Simulation summary

Crystal; Space group; Case; Theory; Remark; Result; experiment
TaMoN; P4/nmm; -; DFT (r2SCAN); -; "unit-cell edge length a 3.081 Å; unit-cell edge length c 7.830 Å; density ρ 12.99 g cm⁻³; mean nearest-neighbour distance 2.196 Å; shortest bond length from Mo to its first coordination sphere 2.191 Å; longest Mo–neighbour distance in the first coordination sphere 2.191 Å"; a = 3.081, c = 7.8 Å (diffraction)
HgHO; C2/m; -; r2SCAN+D3(BJ); -; softest optical mode frequency at q = 0 (negative if unstable) 25.19 cm⁻¹; -
COTe; R3m; at 1 GPa; DFT (r2SCAN); -; orientationally averaged effective hole mass (harmonic average) 1.420 m₀; -
CoAl6Ge2; P-62c; -; MACE-MPA-0 (machine-learned potential); doubtful: a label or description may not fit the structure that was computed; total energy minus that of the P-62m configuration in which 50% of pairs are unlike 149.6 meV per atom; -